How well do first-principles methods describe SrPt5 (P6/mmm)?

Volume
- calculated, r²SCAN+rVV10+SOC: 18.41 Å³/atom
- calculated, HSE12: 18.5 Å³/atom
- calculated, DFT-PBEsol: 18.31 Å³/atom
- calculated, rSCAN: 18.74 Å³/atom
- calculated, DFT-r2SCAN: 18.69 Å³/atom
- calculated, DFT-HSE06: 18.56 Å³/atom
- calculated, DFT-PBE: 19.09 Å³/atom
- calculated, SCAN: 18.03 Å³/atom
- calculated, DFT (LDA): 18.03 Å³/atom
- calculated, PET-OMAD-S (machine-learned potential): 18.28 Å³/atom
- calculated, vdW-DF-cx: 18.47 Å³/atom
- calculated, r²SCAN-L: 19.14 Å³/atom
- calculated, MACE-MPA-0 (machine-learned potential): 19.2 Å³/atom
- calculated, r²SCAN+rVV10: 18.44 Å³/atom
- measured: 18.35 Å³/atom (diffraction)

Lattice constant c
- calculated, DFT-PBEsol: 4.348 Å
- calculated, DFT-r2SCAN: 4.359 Å
- calculated, DFT-PBE: 4.404 Å
- measured: 4.364 Å (Cu5Ca type, X-ray diffraction)

Density
- calculated, DFT-PBEsol: 16.04 g/cm³
- calculated, DFT-PBE: 15.39 g/cm³
- calculated, DFT-r2SCAN: 15.75 g/cm³
- calculated, r²SCAN+rVV10: 15.95 g/cm³
- measured: 16.14 g/cm³ (Cu5Ca type)